## BiPb$_{2}$Te$_{2}$Se$_{2}$ (space group C2/m, monoclinic)
G0W0 from r2SCAN results
lifetime of electrons at 2 eV by G0W0: 12.0 fs
inelastic mean free path of electrons at 2 eV by G0W0: 6.2 nm
inelastic mean free path of electrons at 5 eV by G0W0: 1.09 nm
lifetime of holes at 2 eV by G0W0: 4.4 fs
inelastic mean free path of holes at 2 eV by G0W0: 2.0 nm

## Cr$_{4}$MgSe$_{8}$ (space group F$\bar{4}$3m, cubic)
r²SCAN results
largest atomic moment: 2.82 μB
magnetisation: 0.41 T
size of the spin polarisation at Fermi level: 65 %
lead of parallel spins over the best other order: 52 meV per magnetic atom

## Mg$_{2}$Ge$_{3}$O$_{8}$ (space group P6$_{3}$mc, hexagonal), temperature: 300
Boltzmann equation in r2SCAN results
mean lattice thermal conductivity in r2SCAN at 300 K: 13.49 W/(m K)
lattice thermal conductivity in its worst direction at 300 K by the Boltzmann equation in r2SCAN: 9.42 W/(m K)
ratio of the best direction's lattice thermal conductivity to the worst's at 300 K by the Boltzmann equation in r2SCAN: 1.65
mean width of the phonons, as a share of their frequency, in r2SCAN at 300 K: 1.3 %
share of the lattice thermal conductivity that is tunnelling between modes at 300 K by the Boltzmann equation in r2SCAN: 4.05 %

## Zr$_{5}$MgN$_{6}$ (space group C2/m, monoclinic)
r2SCAN with the coupling to phonons results
Sommerfeld coefficient γ in r2SCAN: 11.96 mJ/(mol K²)

## SnMnLiO$_{4}$ (space group Imma, orthorhombic)
r2SCAN+U with independent particles and r2SCAN+U's gap, at long wavelengths results
long-wave birefringence by independent particles: 0.202
long-wave refractive index by independent particles: 2.06

## Pr$_{2}$Ca (space group I4/mmm, tetragonal)
r²SCAN results
density: 4.64 g/cm³
energy above competing phases: 28 meV/atom
states at Fermi level: 1.16 per eV per atom

## Zr3In (space group P4/mmm), (100) surface
r2SCAN+rVV10 results
surface energy: 1.86 J/m²

## Fe3Co4Si (space group R-3m), (01-18) surface
r²SCAN results
surface energy: 2.47 J/m²

## AlCdSbS (space group R3m, rhombohedral)
HSE06 results
net magnetic moment: 0.00 μB per atom

## FeMgCa$_{3}$NaSi$_{4}$O$_{14}$ (space group P1, triclinic)
HSE06 results
calculated band gap: 4.47 eV

## (20$\bar{2}$1) InTi$_{2}$C MAX phase surface
r²SCAN results
surface energy: 1.97 J/m²

## Al$_{2}$Ti$_{6}$C (space group Fm$\bar{3}$m, cubic)
r²SCAN results
remark: the magnetic order is undecided
net magnetic moment: 0.27 μB per atom

## Pa3Au4Zn2 (space group C2/m)
r2SCAN+rVV10 results
density: 14.84 g/cm³
energy above competing phases: -21 meV/atom
cohesive energy: 4.82 eV/atom
states at Fermi level: 0.64 per eV per atom

## PdBa$_{2}$Si$_{3}$ (space group Fmmm, orthorhombic)
r²SCAN results
density: 5.01 g/cm³
energy above competing phases: -18 meV/atom
cohesive energy: 4.34 eV/atom
states at Fermi level: 0.58 per eV per atom

## A15 AuZr$_{3}$
r²SCAN results
volume: 20.9 Å³ per atom
measured: volume 20.64 Å³/atom (diffraction)

## CuGd$_{3}$O$_{6}$ (space group Amm2, orthorhombic)
HSE06, on the structure from r2SCAN+U results
electronic permittivity: 4.50